{"compound": "gadolinium niobate (GdNbO4)", "space_group": "#13", "method": "r²SCANh", "largest spin moment on one atom [μB]": 6.948}
{"compound": "CaVZnF6", "space_group": "#149", "system": "fixed SrVZnF6 cell", "method": "ωB97X", "largest spin moment on one atom [μB]": 2.701}
{"compound": "Mg2Sc2MoWO8", "space_group": "C2/m", "system": "at 10 GPa", "method": "PBEsol", "remark": "not the ground state", "largest spin moment on one atom [μB]": 0.708}
{"compound": "NdInOSe2", "space_group": "#129", "system": "external pressure of 4.5 GPa", "method": "HSE06", "largest spin moment on one atom [μB]": 2.879}
{"compound": "PbRuTeO6", "space_group": "P312", "system": "at 10 GPa", "method": "r²SCAN+SOC", "largest spin moment on one atom [μB]": 1.448, "largest orbital moment on one atom, in size [μB]": 0.028}
{"compound": "CsNdS2", "space_group": "#194", "system": "external pressure of 3 GPa", "method": "SOGGA", "remark": "doubtful: the run may have ended in a false, metastable or unconverged electronic or spin state", "largest spin moment on one atom [μB]": 2.881}
{"compound": "vanadium ditelluride (VTe2)", "space_group": "#187", "system": "+2% biaxial strain in (0001), no Poisson relaxation", "method": "optB88-vdW+U", "largest spin moment on one atom [μB]": 1.991}
{"compound": "NaMoTl2F6", "space_group": "#225", "system": "+2% biaxial strain in (111), no Poisson relaxation", "method": "r²SCAN+rVV10", "largest spin moment on one atom [μB]": 1.969, "energy relative to the unstrained cell [meV/atom]": 4.407, "mean in-plane stress, positive in tension [GPa]": 2.150}
{"compound": "Ba2LaRuO6", "space_group": "#148", "system": "biaxial ε∥ = +1.5%, (0001) plane", "method": "r²SCAN+rVV10", "remark": "not the ground state", "largest spin moment on one atom [μB]": 2.089, "measured": "unstrained Ba2LaRuO6 (P-1): ordered moment 1.96 μB (powder, for Ru, neutron diffraction)"}
{"compound": "V3Ge2Sn", "space_group": "Imm2", "method": "HSE06", "remark": "doubtful", "largest spin moment on one atom [μB]": 2.497}
{"compound": "vanadium(II) chloride (VCl2)", "space_group": "#12", "method": "LDA", "largest spin moment on one atom [μB]": 2.353}
{"compound": "CaOsRuO6", "space_group": "#149", "system": "fixed SrOsRuO6 cell", "method": "PBEsol+SOC", "largest spin moment on one atom [μB]": 0.000}
{"compound": "manganese disulfide (MnS2)", "space_group": "#205", "method": "HSE06", "largest spin moment on one atom [μB]": 1.062, "measured": "MnS2 (pyrite, Pa-3): ordered moment 5 μB (for Mn)"}
{"compound": "NdHI2", "space_group": "P63/mmc", "system": "+0.75% shear strain between [11-20] and [0001]", "method": "MS-PBEl", "remark": "doubtful: the cells may be in different spin or electronic states, so their differences needn't come from the stated change", "largest spin moment on one atom [μB]": 2.675}
{"compound": "SrCuO6I", "space_group": "#149", "system": "uniaxial strain ε = +0.75% along [1-100]", "method": "HISS", "largest spin moment on one atom [μB]": 1.152, "energy relative to the unstrained cell [meV/atom]": 0.403, "uniaxial stress, positive in tension [GPa]": 1.279}
{"compound": "SrVZnF6", "space_group": "P312", "method": "PBEsol+SOC", "largest spin moment on one atom [μB]": 2.658, "largest orbital moment on one atom, in size [μB]": 0.043}
{"compound": "SrNi2F6", "space_group": "#162", "method": "AK13", "largest spin moment on one atom [μB]": 1.764}
{"compound": "Cr2InGaO6", "space_group": "#6", "method": "N12-SX", "largest spin moment on one atom [μB]": 2.794}
{"compound": "NaTlFe2Te4", "space_group": "C2", "method": "PBE0", "largest spin moment on one atom [μB]": 3.382}
{"compound": "UNI", "space_group": "#129", "method": "r²SCAN+D3(BJ)", "largest spin moment on one atom [μB]": 1.618}
{"compound": "CrSnO4", "space_group": "#65", "method": "SCAN", "remark": "doubtful: the cells may be in different spin or electronic states, so their differences needn't come from the stated change", "largest spin moment on one atom [μB]": 2.236}
{"compound": "FrFeF6", "space_group": "#166", "system": "fixed FrRuF6 cell", "method": "HSE03", "largest spin moment on one atom [μB]": 2.629}
{"compound": "RbCrS2", "space_group": "#160", "method": "SCAN", "largest spin moment on one atom [μB]": 3.027}
{"compound": "Pb2FeNbO6", "space_group": "#225", "method": "revTPSS", "remark": "not the ground state", "largest spin moment on one atom [μB]": 4.028, "measured": "PbFe0.5Nb0.5O3 (alloy, rhombohedral perovskite, R3): ordered moment 0.8 μB (polycrystal, for Fe, 77 K, neutron diffraction)"}
{"compound": "VPt", "space_group": "#221", "system": "fixed VRu cell", "method": "r2SCAN", "largest spin moment on one atom [μB]": 1.959}
{"compound": "spinel nickel germanate", "system": "external pressure of 12 GPa", "method": "MS-B86bl", "largest spin moment on one atom [μB]": 1.644, "measured": "Ni2GeO4 (spinel, Fd-3m) at ambient pressure: ordered moment 2.2 μB (for Ni, neutron diffraction)"}
{"compound": "BaRhAsO6", "space_group": "#149", "system": "fixed BaRhSbO6 cell", "method": "PBEsol", "largest spin moment on one atom [μB]": 0.903}
{"compound": "Mg2NiO3", "space_group": "#71", "method": "r²SCAN+rVV10", "largest spin moment on one atom [μB]": 1.634}
{"compound": "Ba2CrNbO6", "space_group": "#225", "method": "LDA", "remark": "not the ground state", "largest spin moment on one atom [μB]": 2.650}
{"compound": "Cu2YBiO6", "space_group": "R3", "method": "LDA", "largest spin moment on one atom [μB]": 0.000}
{"compound": "TiVSn2O8", "space_group": "Immm", "method": "r²SCAN+rVV10", "largest spin moment on one atom [μB]": 1.000}
{"compound": "Gd3Cu2AgO6", "space_group": "C2/m", "method": "DD-RSH-CAM", "largest spin moment on one atom [μB]": 6.981}